Simulation summary

- In₂GeF₄ (I4/mmm, #139): DFT-LDA K0 44 GPa
- Pt8AgAu (P2/m): EAM (force field) K0 224 GPa
- Ga2Al2As3Sb (Cmm2): DFT (PBEsol) K0 65 GPa
- SrBe₂P₂ (P-3m1, #164): DFT (PBEsol) K0 80 GPa
- CoPd₅ (P-62m, #189): PET-OMat-S (machine-learned potential) K0 157 GPa
- AgInTe₂ (R3m, #160): DFT (PBEsol) K0 43 GPa; vs experimental value: AgInTe2 (I-42d): bulk modulus = 34.01 GPa (powder)
- Ca2SnSe2S (Imm2): DFT-LDA K0 60 GPa
- Ba₂Mn₂FeCoP₄ (C222, #21): DFT (PBEsol) K0 96 GPa
- NaTlFe2Te4 (C2): PET-OMat-S (machine-learned potential) (remark: doubtful: it relaxed to a cell whose proportions differ from the given one's by over 8%) K0 12 GPa
- SrCrGe (P4/nmm, #129): DFT (PBEsol) (remark: not the ground state) K0 44 GPa
- NbRh₂ (Cmmm, #65): PET-OMat-S (machine-learned potential) K0 231 GPa
- AuCu₂Zn (P4/mmm, #123): HISS K0 127 GPa
- BaSrPtBr (P21/m): HSE06 hybrid DFT K0 30 GPa
- Sc3IrGa5 (P-62m): PET-OMat-S (machine-learned potential) K0 97 GPa
- chalcopyrite LiGaTe2 (I-42d): DFT (PBEsol) K0 29 GPa
- K2ZnZrS4 (P2/m): DFT (PBEsol) K0 49 GPa
- Cd₂P₂O₇ (C2/m, #12): MACE-MPA-0 (machine-learned potential) K0 97 GPa
- ordered InSb₀.₅P₀.₅ (Cm, #8): DFT (PBEsol) K0 52 GPa
- Pd2InSn (P4/mmm): HSE06 hybrid DFT K0 119 GPa
- Y₂CdCu₃ (P4mm, #99): DFT (PBEsol) K0 85 GPa
- In₂GaSb₃ (Imm2, #44): PET-OMAD-S (machine-learned potential) K0 45 GPa
- orthorhombic SnS (Pnma, #62), under 4.5 GPa: DFT (PBEsol) K0 66 GPa; vs experimental value: SnS (Pnma): bulk modulus = 36.6 GPa (synchrotron powder XRD under pressure)
- Ag₃Al₅ (Pmm2, #25): EAM (force field) K0 103 GPa
- V2Ni2GeSi (P4mm): MACE-MPA-0 (machine-learned potential) K0 178 GPa
- Al4Ga (I4/m): HSE06 hybrid DFT K0 76 GPa
- MgGeAsP (I2₁2₁2₁, #24): r2SCAN meta-GGA K0 66 GPa
- Ni₅Al₃ (Cmmm, #65): r2SCAN meta-GGA K0 187 GPa
- Ba₂PdPtGe₆ (Amm2, #38): MACE-MPA-0 (machine-learned potential) K0 69 GPa
- Cd2Hg2SeTe3 (P3m1): PET-OMat-S (machine-learned potential) K0 35 GPa
- VCu₃ (Pm-3m, #221): HISS K0 102 GPa
- GeSn₂Se₂Te (P3m1, #156): PET-OMAD-S (machine-learned potential) K0 41 GPa
- LuTiAl6 (P4/mmm): MACE-MPA-0 (machine-learned potential) K0 96 GPa